DFT results

orthorhombic BaNiF$_{4}$ (Cmc2$_{1}$, #36) | r²SCAN+U (remark: in its own antiferromagnetic order) | net magnetic moment μ: 0.00 μB/atom
chromite (FeCr$_{2}$O$_{4}$) | DFT (LDA) | Fe spin moment: 2.89 Bohr magnetons | Cr spin moment: 2.15 Bohr magnetons
A15 Cr$_{3}$Ir | r²SCAN+D3 | longitudinal sound speed: 5.49 km/s | S-wave velocity V$_{S}$: 3.18 km/s | θ$_{D}$: 446 K; vs measured: Debye temperature 449 K (A15)
FeB-type MnB | AM05 | net magnetic moment μ: 0.86 μB/atom; vs measured: saturation moment per atom 0.96 μB (extrapolated to 0 K)
orthorhombic NdGaO$_{3}$ (Pnma, #62) | BEEF-vdW (remark: without LO-TO splitting) | ω$_{max}$(Γ): 623 cm^-1
rock-salt RbBr, based on the r²SCAN-rVV10 crystal structure | G₀W₀@r²SCAN | theoretical electronic band gap: 7.41 eV; vs measured: band gap 7.2 eV
1T-HfTe$_{2}$ (P$\bar{3}$m1, #164) | BEEF-vdW | unit cell dimension a: 3.996 Å | unit cell dimension c: 7.027 Å; vs measured: a = 3.951, c = 6.658 Å
clathrate-I Ba$_{4}$Cu$_{3}$Ge$_{20}$ | HSEsol | mean atomic volume: 22.1 Å³ per atom; vs measured: volume 22.53 Å³/atom (diffraction)
FeSi-type OsSi (P213) | r²SCAN+D3 | theoretical electronic band gap: 0.61 eV; vs measured: band gap 0.34 eV (direct)
triclinic KAg$_{2}$SbS$_{3}$ (P$\bar{1}$, #2) | rVV10 | unit cell dimension a: 6.832 Å | unit-cell parameter b: 9.480 Å | unit cell dimension c: 10.934 Å | lattice angle α: 90.46 deg | β angle: 93.38 deg | unit cell angle ∠(a, b): 90.64 deg
C1b MnNiSb | r²SCAN0 | unit cell dimension a: 5.918 Å; vs measured: a = 5.93 Å (single crystal)
rock-salt EuO | PET-OMat (a learned potential that was trained on PBE), at its own relaxed structure and not DFT's | mean atomic volume: 16.4 Å³ per atom; vs measured: volume 17.01 Å³/atom (diffraction)
NdB6 (Pm-3m) | rev-vdW-DF2 | orientation-averaged shear modulus G: 110 GPa | Young's modulus of a randomly oriented polycrystal: 274 GPa | isotropic transverse contraction ratio: 0.243 | single-crystal elastic constant C11: 469 GPa | single-crystal elastic constant C12: 32.3 GPa | single-crystal elastic constant C13: 32.3 GPa; vs measured: C11 469 GPa (single crystal, 200 K, ultrasonic), C12 73 GPa (single crystal, 200 K, ultrasonic)
HgCr2S4 (Fd-3m) | r²SCAN0 | mean atomic volume: 19.4 Å³ per atom
bismuthinite (Bi2S3) (Pnma) | DFT (r2SCAN) | highest zone-center phonon frequency with LO-TO splitting: 305 cm^-1
monoclinic In$_{6}$S$_{7}$ (P2$_{1}$/m, #11) | SCAN | theoretical electronic band gap: 0.48 eV; vs measured: band gap 0.75 eV (intrinsic dark conductivity)